According to DFT (r2SCAN), TiTaNb2C3 (R3m) has a cell length a of 3.120 angstrom and a unit-cell edge length c of 30.23 angstrom.

At the DFT (r2SCAN) level, the Mg-Cu-In compound MgCu₂In (P6₃/mmc) shows a cell length a of 4.357 angstrom and a unit-cell edge length c of 8.026 angstrom.

According to DFT (PBEsol), a Ge substitutional on Sb in In₃P₂Sb (P2₁) (1 in every 4 substituted) has a cell length a of 4.163 angstrom, a cell parameter along the b axis of 7.062 angstrom, a unit-cell edge length c of 11.46 angstrom, a mean dopant–neighbour distance over the 4 closest atoms of 2.626 angstrom and a per-atom volume change ΔV/V0 of -2.123 %.

At the DFT (r2SCAN) level, a Cu substitutional on Zn in Al₂ZnO₄ spinel (1 in every 8 substituted) shows a cell length a of 8.079 angstrom, a mean dopant–neighbour distance over the 4 closest atoms of 1.952 angstrom and a per-atom volume change ΔV/V0 of 0.003 %.

At the r²SCAN+D3(BJ) level, substitutional Bi in black P (1 in every 24 substituted) shows a cell length a of 3.331 angstrom, a cell parameter along the b axis of 10.78 angstrom, a unit-cell edge length c of 4.502 angstrom, a mean dopant–neighbour distance over the 3 closest atoms of 2.642 angstrom and a per-atom volume change ΔV/V0 of 4.293 %.

At the DFT (r2SCAN) level, the Sr-Au-Bi compound SrAuBi (P6₃/mmc) shows a cell length a of 4.854 angstrom and a unit-cell edge length c of 8.837 angstrom. Experimentally, it has a = 4.795, c = 8.677 Å (diffraction).

According to DFT (r2SCAN), MgCd5S4Te2 (Cm) has a cell length a of 15.88 angstrom, a cell parameter along the b axis of 4.307 angstrom and a unit-cell edge length c of 10.19 angstrom.

According to DFT (r2SCAN), a Si substitutional on Ge in barium indium gallium germanide BaInGa₂Ge (C2) (1 in every 5 substituted) has a cell length a of 6.799 angstrom, a cell parameter along the b axis of 10.56 angstrom, a unit-cell edge length c of 4.772 angstrom, a mean dopant–neighbour distance over the 5 closest atoms of 2.698 angstrom and a per-atom volume change ΔV/V0 of -0.625 %.

At the DFT (r2SCAN) level, a Sb substitutional on Te (next to 2 Cd and 2 Hg) in cadmium mercury zinc telluride Cd₂HgZnTe₄ (Amm2) (1 in every 16 substituted) shows a cell length a of 4.499 angstrom, a cell parameter along the b axis of 9.146 angstrom, a unit-cell edge length c of 13.01 angstrom, a mean dopant–neighbour distance over the 4 closest atoms of 2.744 angstrom and a per-atom volume change ΔV/V0 of -0.303 %.

At the DFT (PBEsol) level, a Zn substitutional on Ga (site 3 of 3) in Y-Au-Ga-Al compound Y₂Au₃Ga₄Al (C222) (1 in every 12 substituted) shows a cell length a of 5.759 angstrom, a cell parameter along the b axis of 5.776 angstrom, a unit-cell edge length c of 11.32 angstrom, a mean dopant–neighbour distance over the 5 closest atoms of 2.549 angstrom and a per-atom volume change ΔV/V0 of -0.176 %.

According to DFT (PBEsol), a S substitutional on C in UB₂C (R3̄m) (1 in every 6 substituted) has a cell length a of 6.562 angstrom, a unit-cell edge length c of 10.66 angstrom, a mean dopant–neighbour distance over the 2 closest atoms of 1.827 angstrom and a per-atom volume change ΔV/V0 of 3.269 %.

At the DFT (r2SCAN) level, the titanium nickel arsenide TiNiAs (Pnma) shows a cell length a of 6.219 angstrom, a cell parameter along the b axis of 3.702 angstrom, a unit-cell edge length c of 7.105 angstrom, a density of 7.368 g/cc, an average nearest-neighbor distance ⟨dNN⟩ of 2.425 angstrom and a minimum distance between any two atoms of 2.333 angstrom.

According to DFT (r2SCAN), the Mg-Zr-Pt compound Mg₂ZrPt₉ (P4/mmm) has a cell length a of 3.967 angstrom and a unit-cell edge length c of 11.83 angstrom.

At the DFT (r2SCAN) level, GaMoO4F (P4/nmm) shows a cell length a of 6.785 angstrom, a unit-cell edge length c of 3.986 angstrom, a density of 4.501 g/cc, an average nearest-neighbor distance ⟨dNN⟩ of 1.815 angstrom and a minimum distance between any two atoms of 1.764 angstrom.

According to DFT (PBEsol), Ni substituting for Rh in SrRh2O6 (P-31m) (1 in 6) has a cell length a of 5.127 angstrom, a unit-cell edge length c of 5.209 angstrom, a mean dopant–neighbour distance over the 6 closest atoms of 1.849 angstrom and a per-atom volume change ΔV/V0 of -1.698 %.

According to DFT (r2SCAN), H substituting for O in Ni2GeO4 (Fd-3m) (1 in 16) has a cell length a of 8.232 angstrom, an average distance from the dopant site to its nearest neighbor of 1.575 angstrom and a per-atom volume change ΔV/V0 of 0.285 %.